Simulation summary

Compound; Space group; System; Method; Result; measured
NaY4Se5; #166; -; r2SCAN+rVV10; E_f -2.02 eV atom⁻¹; -
La4OsI4; #15; -; r2SCAN; "D_calc 5.97 g/cm³; formation energy with respect to competing phases 65 meV per atom; atomisation energy per atom 4.41 eV atom⁻¹"; -
zirconium silicon telluride (ZrSiTe); #129; -; PBE; net magnetization 0.00 Bohr magnetons per atom; -
LaCdSbO; #129; -; r2SCAN; E_f -1.92 eV atom⁻¹; -
molybdenum dibromide dioxide (MoO2Br2); #9; -; r2SCAN+D4; net magnetization 0.00 Bohr magnetons per atom; -
MoCoB; #62; -; r2SCAN; "modulus of elasticity in shear 195.4 GPa; elastic modulus (E) 489 GPa"; -
rutile cobalt(II) fluoride; -; -; HSE06; volume 11.8 Å^3/atom; volume = 11.69 Å³/atom (diffraction)
ZrSnO3; #62; -; G0W0 from r2SCAN (with r2SCAN's spin-orbit coupling added); "calculated spin-orbit-corrected G0W0 minimum direct gap 3.71 eV; calculated G₀W₀+SOC gap difference Eg(direct) − Eg(fundamental) 0.00 eV"; -
RbTi2N3; P-3m1; -; HSE06; calculated band gap 1.79 eV; -
goethite (iron oxyhydroxide); -; -; r2SCAN; "D_calc 4.26 g/cm³; formation energy with respect to competing phases 2 meV per atom; atomisation energy per atom 4.62 eV atom⁻¹"; density = 4.37 g/cm³ (goethite)
K2LiWSb3O12; #149; temperature: 300; r2SCAN; "r2SCAN Boltzmann-transport lattice thermal conductivity κl along the best-conducting direction at 300 K 3.53 W/(m K); smallest principal value of the lattice thermal conductivity tensor at 300 K calculated with the r²SCAN functional 0.60 W/(m K); κL,max/κL,min (r2SCAN, 300 K) 5.9; Tr(κL)/3 of the isotopically pure material at 300 K (BTE, r2SCAN functional) 2.56 W/(m K); mean phonon Γ/ω (r2SCAN, 300 K) 3.0 %; fractional contribution of intermode tunnelling to κph at T = 300 K from the phonon Boltzmann equation in r2SCAN 10 %"; -
W4ReP5; P-6m2; -; r2SCAN; "D_calc 12.44 g/cm³; atomisation energy per atom 5.99 eV atom⁻¹; Fermi-level density of states 0.357 per eV per atom"; -
Ba2SnSbO6; Fm-3m; -; r2SCAN; volume 14.7 Å^3/atom; -
CaSiB; #187; -; r2SCAN; "D_calc 2.75 g/cm³; formation energy with respect to competing phases 97 meV per atom; atomisation energy per atom 4.75 eV atom⁻¹; Fermi-level density of states 0.31 per eV per atom"; -
La2ScBi3Te2; I4/mmm; -; r2SCAN; volume 31.9 Å^3/atom; -
SrPbGeS4; #40; temperature: 300; r2SCAN; "proportion of heat-carrying phonon scattering due to four-phonon interactions in an r2SCAN BTE calculation at 300 K 20 %; MFP below which phonons contribute 50% of κ_lat at 300 K (r²SCAN, BTE) 2.2 nm"; -
LaLuBiO2; #12; -; r2SCAN+rVV10; plasma frequency ratio (largest/intermediate) 19.0; -
Ta2Nb; P-3m1; -; PBEsol; "ω_log 13.5 meV; λL (clean limit) 38 nm; clean-limit coherence length 46 nm; superconducting gap variation over the Fermi surface 24 %; λ × mean-squared phonon energy 227 meV²"; -
CsNb2HO5; #33; no spin; r2SCAN; volume 15.9 Å^3/atom; -
barium cyanamide (BaCN2); #194; window: 120 400; PBEsol; "wavenumber of the most intense Raman band in the 120–400 cm⁻¹ region 206 cm^-1; Raman scattering efficiency of the strongest peak in the 120–400 cm⁻¹ range 1066.2 10⁻⁹ per cm and steradian; total Raman efficiency S_tot in the 120–400 cm⁻¹ window without LO lines 1128.7 10⁻⁹ per cm and steradian; fraction of the full spectrum's integrated Raman intensity due to the strongest line from 120 to 400 cm⁻¹ 84 %; maximum zone-center phonon frequency without the nonanalytic correction 2129 cm^-1"; BaCN2 (tetragonal, I4/mcm): highest zone-centre phonon = 1960 cm⁻¹ (powder, FT-IR)
Cs2ScInBr6; #225; gap: G0W0, wavelength: 589, thickness: 500; r2SCAN+rVV10 with independent particles and G0W0's gap, at 589 nm; "refractive index at 589 nm (for photon energies below the direct gap) 1.89; birefringence Δn at 589 nm for a photon energy below the direct gap 0.000"; -
RbGaO2; #64; -; r2SCAN; net magnetization 0.00 Bohr magnetons per atom; -
Sb(OH)2Br; #42; -; HSE06; calculated minimum vertical gap between the valence and conduction bands 3.39 eV; -
CaAlSi3; #156; wavelength: 200, thickness: 10; r2SCAN, for the best-conducting or the mean polarisation; photon energy for an interband contribution of 1 to the imaginary permittivity (light polarized along the best-conducting direction or polarization-averaged) 0.53 eV; -
LiAlP2S6; Fdd2; -; r2SCAN; net magnetization 0.00 Bohr magnetons per atom; -
Li4MnZr2Cl12; #65; -; r2SCAN+rVV10; E_f -2.05 eV atom⁻¹; -
boron oxide (B2O3); #63; -; r2SCAN; net magnetization 0.00 Bohr magnetons per atom; -
RhIrP; #131; -; r2SCAN; E_f -0.66 eV atom⁻¹; -
niobium oxide dibromide (NbOBr2); #5; gap: HSE06, wavelength: 435, thickness: 500; r2SCAN+D4 with independent particles and HSE06's gap, at 435 nm; "real part of the complex refractive index at 435 nm 2.85; birefringence at 435 nm 1.125"; -
KBaGe6; #187; -; r2SCAN+rVV10; "degree of current spin polarization (negative when minority-spin dominated) 0.0 %; RMS Fermi velocity vF,rms 10.93 10⁵ m/s; lowest intraband plasma frequency over all polarization directions 1.96 eV; electron mean free path–resistivity product λρ_0 18.6 10⁻¹⁶ Ω m²; resistivity–mean free path product along the most favorable axis 7.5 10⁻¹⁶ Ω m²; resistivity times electron mean free path along the axis where the product is largest 72.5 10⁻¹⁶ Ω m²"; -
CoNiBe2; #225; compare: elements; LDA; "V_LDA 8.20 Å^3/atom; LDA formation energy -0.468 eV atom⁻¹"; -
In3Sb2Te3; R-3m; -; r2SCAN+rVV10; "fraction of incident solar radiation absorbed by a flat surface 26 %; negative of the ratio of the real to the imaginary part of the permittivity at 532 nm 0.80; reflectance R at λ = 532 nm 71 %; visible light transmittance of a film 10 nm thick 18 %"; -